Q: What does r²SCAN give for PtTi9O20 [No. 65]?
A: The calculated band gap is 1.28 eV.

Task: estimate the HSE06 result for Ba3Ag2O5 [No. 61].
Answer: calculated least direct gap 1.95 eV, density 6.61 g/cm³ and energy above competing phases 40 meV/atom

Task: estimate the r²SCAN result for the (001) face of KOH [No. 14].
Answer: ionization potential 3.94 eV

Q: What does r²SCAN give for the (001) face of FeNi7N [No. 51] (remark: on (001), O next to Ni, H to N)?
A: The barrier to splitting gaseous H2O in r2SCAN is 0.74 eV, the barrier to splitting adsorbed H2O in r2SCAN is 0.92 eV, the transition-state energy for splitting H2O in r2SCAN is 0.74 eV and the energy of H2O's fragments side by side in r2SCAN is 0.50 eV.

Task: estimate the r²SCAN result for Ac6AsS5 [No. 194].
Answer: density 7.55 g/cm³, energy above competing phases 39 meV/atom, cohesive energy 5.42 eV/atom and states at Fermi level 0.44 per eV per atom

Q: What does r²SCAN give for YHfAu5 [No. 129]?
A: The density is 15.40 g/cm³, the energy above competing phases is 48 meV/atom, the cohesive energy is 4.58 eV/atom and the states at Fermi level is 0.31 per eV per atom.

Q: What does r2SCAN+rVV10 give for a neutral Te vacancy (V_Te) in Ba2HgTe2 [No. 129] (at the Te-rich extreme)?
A: The defect formation energy is 3.53 eV.

Task: estimate the r²SCAN result for CaY2HfTe6 [C2/m].
Answer: calculated band gap 1.16 eV

Task: estimate the r2SCAN+U result for the (111) face of CuBO2 [No. 122] (remark: may be polar).
Answer: surface energy 0.98 J/m²

Task: estimate the r²SCAN result for the (401) face of ScPd7 [No. 65].
Answer: surface energy 1.75 J/m²

Task: estimate the r²SCAN result for Rh2TlAs2 [I4/mmm] (face: (0 0 1)).
Answer: mean surface energy of the equilibrium shape 0.38 J/m², share of the equilibrium shape on its main form of face 68 %, flatness of the equilibrium shape 5.14, elongation of the equilibrium shape 1, sphericity of the equilibrium shape 0.62 and formation energy of a 5 nm particle -0.321 eV per atom

Q: What does the study of a defect (r2SCAN+rVV10, against HSE06's band edges) give for interstitial H in AgZnAlTe3 [Cm]?
A: The defect's formation energy in mid-gap, under the growth that favours it is 1.22 eV.

Task: estimate the PBEsol result for Hf6Sn3C4 [No. 194].
Answer: volume 16.2 Å³ per atom

Q: What does r2SCAN+rVV10 give for Rb2PtP2 [No. 63]?
A: The shear modulus is 13 GPa and the Young's modulus is 33 GPa.

Q: What does PBEsol ΔSCF, scaled to measurement give for LaNbO4 [I41/a]?
A: The estimated energy of Ce³⁺'s lowest 4f-5d absorption is 3.31 eV.

Task: estimate the HSE06 result for Na3VCl6 [No. 5].
Answer: calculated band gap 3.03 eV